At the PBE level, ZnFeMn2C [P4/mmm, #123] (+1.6% uniaxial strain along [001], other dimensions held) shows a density of states within about 0.2 eV of the Fermi level of 0.743 states/eV per atom, a spin polarisation near the Fermi level of -69.84 %, a largest spin moment on one atom of 2.383 μB and a uniaxial stress, positive in tension of 5.427 GPa.

According to LDA, ReSn2WS8 [P3m1, #156] has a volume of 18.9 Å³/atom.

In experiments on GeZrO4 (I41/a), the volume is 10.41 Å³/atom (diffraction). According to PBE, GeZrO4 [P-4m2, #115] has a volume of 11.0 Å³/atom.

Measurements on W0.5Mo0.5SSe (alloy, P63/mmc) find an optical gap of 1.74 eV (nanostructure, UV-Vis absorbance). At the HSE06@PBE level, ordered W0.5Mo0.5SSe [P3m1, #156] shows a theoretical band gap of 1.10 eV.

At the PBEsol level, AlYO3 [Pnma, #62] (+2% uniaxial strain along [001]) shows a longest distance from Y to its first shell of neighbours of 2.586 Å and a mean transverse strain of -0.570 %.

At the PBEsol level, CuNi [Pm-3m, #221] shows a lattice constant a of 2.789 Å, a density of 9.361 g/cm³ and a mean distance to the nearest neighbour of 2.415 Å.

According to MACE-MPA-0 (machine-learned potential), Ba2PbSnO6 [P4/mmm] has a lowest optical phonon at the zone centre (negative if imaginary) of -69.37 cm⁻¹.

At the PBEsol level, ordered Mn3Sn0.5Ge0.5 [P4/mmm, #123] (remark: not the ground state) shows a theoretical band gap of 0.00 eV.